Experimentally, unstrained Li2O (Fm-3m) has a volume of 8.18 Å³/atom (diffraction). Calculations on tetragonal Li2O in P42/mnm, no. 136 (-1.5% uniaxial strain along [100]) with rigid-ion Morse (force field) yield a cell volume per atom of 10.0 Å³/atom. When Cu2HgI4 (I-42m) is measured, the volume is 32.45 Å³/atom (diffraction). Calculations on β-Cu2HgI4 in I-42m, no. 121 with PBEsol yield a cell volume per atom of 31.7 Å³/atom. With HSE06, we obtain for orthorhombic AgCu3Ni in Imm2, no. 44 (-1.5% biaxial strain in the (001) plane) a cell volume per atom of 12.7 Å³/atom. Calculations on KAlS3 in Cmc21 with PET-OMAD-S (machine-learned potential) yield a cell volume per atom of 23.7 Å³/atom. With PET-OMAD-S (machine-learned potential), we obtain for orthorhombic CaCd2Hg2S5 in Imm2, no. 44 a cell volume per atom of 26.0 Å³/atom. With PBEsol, we obtain for InGa2AlSb2As2 in Cm (-3% uniaxial strain along [001]) a cell volume per atom of 26.6 Å³/atom. Calculations on monoclinic ClCs5F4 in C2/m, no. 12 with LDA yield a cell volume per atom of 26.0 Å³/atom. With r2SCAN, we obtain for triclinic AlGdTe2 in P1, no. 1 a cell volume per atom of 27.3 Å³/atom. With r2SCAN, we obtain for InGa2Al3Sb6 in P3m1 (-2% biaxial strain in the (11-20) plane) a cell volume per atom of 29.4 Å³/atom. Calculations on monoclinic Ba2BiO6Ta in C2/m, no. 12 (+3% biaxial strain in the (100) plane) with PET-OMat-S (machine-learned potential) yield a cell volume per atom of 16.9 Å³/atom. Calculations on orthorhombic Ag3Hf2TiZr6 in Cmmm, no. 65 with SevenNet-l3i5 (machine-learned potential) yield a cell volume per atom of 21.1 Å³/atom. With r2SCAN, we obtain for rhombohedral ordered Ba0.5Sr0.5HfO3 in R3, no. 146 a cell volume per atom of 15.4 Å³/atom.